Formula, Space group, Case, Functional, Remark, Result, lab value
orthorhombic ordered Sn0.5Si0.5O2, "Fmmm, no. 69", -, rigid-ion Morse (force field), -, bulk elastic modulus 89 GPa, -
HfSe2, P21/c, +2% biaxial strain in the (100) plane, GGA-PBE, -, longest Hf–neighbour distance in the first coordination sphere 2.878 Å; εzz (z normal to the (100) plane) -1.217 %, -
KLiTe, P4/nmm, -1.5% biaxial strain in the (001) plane, GGA-PBEsol, -, E_strain 1.707 meV/atom; average in-plane stress (σxx + σyy)/2 (tensile > 0) -0.594 GPa, -
orthorhombic LiFePO4 (lithium iron(II) phosphate), "Pnma, no. 62", [100] axis strained uniaxially by +1%, GGA-PBEsol, not the ground state, V/N 10.2 Å3/atom, "unstrained LiFePO4 (Pnma): volume 10.39 Å³/atom (293 K, diffraction)"
tetragonal intermetallic NbCo2Ni, "P4/mmm, no. 123", -, GGA-PBE, -, lowest zone-centre optic mode frequency (negative when imaginary) 115.7 cm⁻¹, -
δ′-Ti2N, I41/amd, -, GFN1-xTB (tight binding), -, V/N 12.2 Å3/atom, volume 12.58 Å³/atom (diffraction)
trigonal Sb2GaP2As, "P3m1, no. 156", -, PET-MAD-S 1.6 (machine-learned potential), -, V/N 30.3 Å3/atom, -
orthorhombic AgAlSeS, "I212121, no. 24", (001) in-plane biaxial strain of -3%, GGA-PBEsol, without LO-TO splitting, highest phonon wavenumber at q = 0 (without LO–TO splitting) 424 cm⁻¹, -